ZnTe (space group F-43m), +1.2% uniaxial strain along [110] by GGA-PBEsol -> average volume per atom 28 A^3/atom [observed: unstrained ZnTe (F-43m): volume 28.22 Å³/atom (diffraction)]
Na2TaBiO6 (space group R3), +1.6% biaxial strain in the (10-10) plane by r²SCAN -> average volume per atom 13 A^3/atom
Bi3Cs3SSe3Te2 (space group Cm, no. 8) by PET-OMat-S (machine-learned potential) -> average volume per atom 37 A^3/atom
Al3AuPd2 (space group P4/mmm, no. 123) by r²SCAN -> average volume per atom 15 A^3/atom
AuHf4Ir (space group P4/mmm, no. 123), +1% uniaxial strain along [001] by r2SCAN-L -> average volume per atom 20 A^3/atom
AuGe4Ni4PdRh2 (space group I4mm, no. 107), -0.8% biaxial strain in the (001) plane by HSEsol -> average volume per atom 13 A^3/atom
CoRhTa10 (space group I4/mmm, no. 139) by r2SCAN+rVV10 -> average volume per atom 17 A^3/atom
InPd (space group Pnma, no. 62) by HSE -> average volume per atom 18 A^3/atom
PdV8 (space group I4/mmm, no. 139), at 1.5 GPa by PET-OMAD-S (machine-learned potential) -> average volume per atom 13 A^3/atom
Cd5HgS4Te2 (space group P3m1) by PET-OMat-S (machine-learned potential) -> average volume per atom 29 A^3/atom
Al4AsB2P5 (space group P3m1, no. 156), -0.75% biaxial strain in the (0001) plane by r²SCAN -> average volume per atom 18 A^3/atom
AlFeO6Sr2 (space group Fm-3m, no. 225) by PET-OMat-S (machine-learned potential) (remark: not the ground state) -> average volume per atom 12 A^3/atom
Al2GaN3 (space group Imm2, no. 44), +1% biaxial strain in the (001) plane by GGA-PBEsol -> average volume per atom 11 A^3/atom
Al2AsIn2P3 (space group P-4m2, no. 115), +3% uniaxial strain along [110] by PBEsol+D3(BJ) -> average volume per atom 23 A^3/atom
ordered Mg0.25Zn0.75O (space group P-43m, no. 215), at 6 GPa by rigid-ion Morse (force field) -> average volume per atom 11 A^3/atom
Heusler AlNi2Ta by MACE-MPA-0 (machine-learned potential) -> average volume per atom 13 A^3/atom
Tl2HgSiSe4 (space group I-42m), at 2 GPa by HSE -> average volume per atom 26 A^3/atom
Li2Cu2TiS4 (space group I-42m) by HISS -> average volume per atom 19 A^3/atom
ordered Mg0.75Zn0.25O (space group P3m1, no. 156), -1% uniaxial strain along [0001] by r²SCAN -> average volume per atom 12 A^3/atom
Si2Sn (space group I41/amd, no. 141) by GGA-PBEsol -> average volume per atom 24 A^3/atom
AlAsB3Sb3 (space group Pm, no. 6) by GGA-PBEsol -> average volume per atom 19 A^3/atom
AlGa2Mn3 (space group Cmmm, no. 65) by HSE (remark: doubtful) -> average volume per atom 16 A^3/atom
Ca2ZnGa (space group Fm-3m) by PET-OMat-S (machine-learned potential) -> average volume per atom 25 A^3/atom
AsCaHMg (space group P4/nmm, no. 129) by r²SCAN -> average volume per atom 18 A^3/atom